Simulation summary

compound	space group	system	lab value	functional	longitudinal speed of sound in a polycrystal [km/s]	transverse speed of sound in a polycrystal [km/s]	elastic Debye temperature [K]
B2 ruthenium monosilicide	-	-	-	DFT (LDA)	7.142	3.700	535.8
cubic KHgCl3	#221	-	-	optB88-vdW	3.588	1.734	186.2
TaPt3	Pm-3m	-	-	MACE-MPA-0 (machine-learned potential)	4.079	1.841	246.0
open-framework silicon (Si24)	-	-	Si (Fd-3m): transverse speed of sound = 5.84 km/s (approximate); Si (diamond structure, Fd-3m): longitudinal speed of sound = 8433 m/s; Si (diamond, Fd-3m): Debye temperature = 645 K (300 K)	DFT-PBEsol	8.152	4.638	551.2
B2 TiRu	Pm-3m	-	-	MACE-MPA-0 (machine-learned potential)	6.581	3.465	472.3
orthorhombic Ga2AlPAs2	#44	-	-	DFT-PBE	5.452	3.196	372.7
cubic LiPtInPb	#216	-	-	PET-OMat-S (machine-learned potential)	2.643	0.982	122.4
MgO	Fm-3m	-	longitudinal speed of sound = 9.67 km/s (rock salt, 300 K, Hill average of single-crystal constants, ultrasonic pulse), transverse speed of sound = 6.01 km/s (periclase, 298 K, isotropic average from elastic moduli), Debye temperature = 941 K (periclase, single crystal, 298 K, from elastic constants)	MACE-MPA-0 (machine-learned potential)	9.299	5.739	885.6
cubic Pd3Ru	#221	-	-	DFT-PBEsol	5.478	2.827	389.1
Ag3Sn	Pm-3m	-	-	PET-OMAD-S (machine-learned potential)	3.719	1.508	193.4
cubic YNbFe4	#216	-	-	PET-OMat-S (machine-learned potential)	4.849	2.515	343.8
fcc nickel	-	-	longitudinal speed of sound = 5814 m/s (293 K, unmagnetised, hard), transverse speed of sound = 2960 m/s (from measured elastic properties), Debye temperature = 390 K (bulk value)	EAM (force field)	5.759	3.109	465.9
cubic Li2LaSn	#225	-	-	MACE-MPA-0 (machine-learned potential)	4.388	2.640	312.8
AuCu3-type ThSn3	-	-	-	DFT-r2SCAN	3.536	1.823	203.3
cubic NbIr3	#221	-	-	MACE-MPA-0 (machine-learned potential)	5.939	3.327	445.0
cubic PtInTl	#216	-	-	PET-OMAD-S (machine-learned potential)	2.994	1.228	146.6
cubic ZnPb	#221	-	-	PET-OMAD-S (machine-learned potential)	2.284	0.689	82.33
HgTe	P63/mmc	-	HgTe (F-43m): longitudinal speed of sound = 2.76 km/s (298 K), Debye temperature = 141.5 K	DFT-PBEsol	2.740	1.147	127.8
vacancy-ordered double perovskite cesium hexachlorostannate	-	-	-	PET-MAD-S 1.6 (machine-learned potential)	2.453	1.421	148.0
LaFeSe3	Pm-3m	-	-	SevenNet-l3i5 (machine-learned potential)	3.860	1.746	209.0
cubic Cu2O (cuprous oxide)	#224	-	longitudinal speed of sound = 4.5 km/s (single crystal), Debye temperature = 181 K (from elastic constants)	MACE-MPA-0 (machine-learned potential)	4.589	1.197	172.2
cubic cesium tin iodide	#221	-	-	PBE+SOC	2.434	1.308	117.9
CsBiO3	Pm-3m	-	-	DFT (LDA)	4.776	2.887	374.9
cubic Sr2GaTaO6 (strontium gallium tantalate)	#225	-	-	PET-OMat-S (machine-learned potential)	6.372	3.567	506.4
cubic RuO2 (ruthenium dioxide)	#205	-	RuO2 (P42/mnm): Debye temperature = 569 K (single crystal, calorimetric, T^3 term of specific heat)	GFN1-xTB (tight binding)	6.182	3.239	505.3
GaAl4As5	R3m	-	-	DFT-PBEsol	5.582	3.163	369.2
cubic Cu3In	#221	on the lattice of Cu3Ge	-	PET-MAD-S 1.6 (machine-learned potential)	5.284	2.671	385.3
cubic PbTe (lead telluride)	#225	at 4 GPa	PbTe (Fm-3m) at ambient pressure: Debye temperature = 176.9 K (from elastic constants, ultrasonic pulse echo); PbTe (NaCl type, Fm-3m) at ambient pressure: longitudinal speed of sound = 2900 m/s; PbTe (rock-salt, Fm-3m) at ambient pressure: transverse speed of sound = 1610 m/s (ultrasonic)	GFN1-xTB (tight binding)	4.347	2.315	250.8
cubic La2CuVS6	#225	-	-	SevenNet-0 (machine-learned potential)	4.766	2.016	251.6
β-cobalt aluminide	-	-	Debye temperature = 630 K (calorimetric, adiabatic low-temperature calorimetry)	PET-OMAD-S (machine-learned potential)	7.242	4.250	626.2
cubic LiPt7	#225	-	-	GFN1-xTB (tight binding)	3.394	1.167	158.0
cubic KLaHf2O6	#225	-	-	MACE-MPA-0 (machine-learned potential)	6.219	3.513	482.5